First-principles data

When AuCsS2 in P4/mbm is calculated with r²SCAN, the E_form is -0.72 eV per atom.
We ran r²SCAN on MoRu in Pm-3m (on the lattice of VRu) and found that its near-Fermi-level density of states (DOS, window half-width ≈ 0.2 eV) is 1.772 states/eV per atom and its mean carrier speed at the Fermi energy is 3.936 10⁵ m/s.
When CsCl-type InRh in Pm-3m (-3% biaxial strain in the (001) plane) is calculated with SevenNet-0 (machine-learned potential), the average volume per atom is 16.8 Å3/atom. When unstrained InRh (Pm-3m) is measured, the volume is 16.32 Å³/atom (diffraction).
We ran PBEsol on Au2InSn in R3m and found that its near-Fermi-level density of states (DOS, window half-width ≈ 0.2 eV) is 0.389 states/eV per atom, its elastic constant C11 is 80.11 GPa, its elastic constant C12 is 80.63 GPa, its elastic constant C13 is 81.02 GPa, its elastic constant C33 is 89.71 GPa and its elastic constant C44 is 23.00 GPa.
We ran CAM-B3LYP on Cd6S3SeTe2 in C2 (+1.2% shear strain between [100] and [010]) and found that its computed E_gap is 4.08 eV.
We ran HSEsol on B2 NiAl in Pm-3m (+6.75% shear strain between [001] and [110]) and found that its lowest optical-branch frequency at the BZ center (negative for an imaginary mode) is 256.3 1/cm.
When ZrPtGe in F-43m is calculated with PET-OMat-S (machine-learned potential), the average volume per atom is 19.9 Å3/atom. In experiments on ZrPtGe (Pnma), the volume is 16.91 Å³/atom (295 K, diffraction).
We ran r2SCAN+D3(BJ) on Br2Ca3ClSb in P4/mmm and found that its mh* (harmonic average over directions) is 0.372 m₀ and its highest Γ-point phonon frequency of the simulation cell is 250.6 1/cm.
When AgBHg2S4 in I-4 is calculated with r2SCANh, the computed minimum direct band gap is 1.177 eV.
When Ba4Ge3O10 in I4/mmm (+0.75% uniaxial strain along [110]) is calculated with PBEsol, the average volume per atom is 13.1 Å3/atom.
We ran r²SCAN on Mg2PtPd in P4/mmm and found that its near-Fermi-level density of states (DOS, window half-width ≈ 0.2 eV) is 0.211 states/eV per atom and its mean carrier speed at the Fermi energy is 11.40 10⁵ m/s.
When AlCaZn2 in R-3m is calculated with PBEsol, the Debye temperature derived from elastic moduli is 322.6 K.